First-principles data

Calculations on BaAu$_{5}$Zn in #119 with GGA-PBEsol (remark: doubtful) yield a density of states within about 0.2 eV of the Fermi level of 0.413 states/eV per atom.
Calculations on InMoO$_{4}$F in #12 with GGA-PBEsol (remark: without LO-TO splitting) yield a top optical phonon of 977 cm⁻¹.
With HSE, we obtain for CdSiPAs in I212121 (on the lattice of MgSiPAs) a computed smallest direct gap of 1.686 eV.
Calculations on Mg$_{6}$ZnAl in #38 with r²SCAN yield an electron-phonon coupling constant λ of 0.461 and an electrons' mean free path at 300 K of 10.88 nm.
Calculations on RbCaH3 in Pm-3m with HSE yield a lowest optical phonon at the zone centre (negative if imaginary) of 100.9 cm⁻¹.
With PET-OMAD-S (machine-learned potential), we obtain for Sc$_{2}$In$_{3}$GaN$_{6}$ in #12 a lowest optical phonon at the zone centre (negative if imaginary) of 107.1 cm⁻¹.
Calculations on PrAuSn in #186 (at the lattice parameters of PrAuGe) with HSE yield a computed band gap of 0.00 eV.
With GGA-PBEsol, we obtain for Zr$_{2}$CoIr$_{3}$In$_{2}$ in #21 (biaxial ε$_{∥}$ = +1%, (010) plane) (remark: without LO-TO splitting) a top optical phonon of 246 cm⁻¹.
Calculations on MgLa$_{2}$SiO$_{6}$ in #87 ((001) in-plane biaxial strain of +2.4%, no out-of-plane cell relaxation) with r²SCAN yield an energy relative to the unstrained cell of 16.11 meV/atom and a mean in-plane stress, positive in tension of 9.088 GPa.
Calculations on BaCrF$_{6}$ in #166 (at 4 GPa) with r²SCAN yield a lattice constant a of 7.219 Å, a lattice constant c of 6.969 Å, a density of 4.804 g/cm³, a mean distance to the nearest neighbour of 1.928 Å, a shortest distance from F to its first shell of neighbours of 1.817 Å and a longest distance from F to its first shell of neighbours of 1.817 Å. When BaCrF6 (R-3m) at ambient pressure is measured, a = 7.328, c = 7.137 Å (diffraction).
With r²SCAN, we obtain for infinite-layer SrCuO$_{2}$ (+2.4% [110] uniaxial strain) an electron-phonon coupling constant λ of 0.168 and an electrons' mean free path at 300 K of 16.61 nm.
Calculations on Y4ZrAl5 in P4/mmm with GGA-PBEsol yield a density of states within about 0.2 eV of the Fermi level of 0.564 states/eV per atom, an elastic constant C11 of 77.54 GPa, an elastic constant C12 of 78.03 GPa, an elastic constant C13 of 59.24 GPa, an elastic constant C33 of 98.87 GPa and an elastic constant C44 of 66.88 GPa.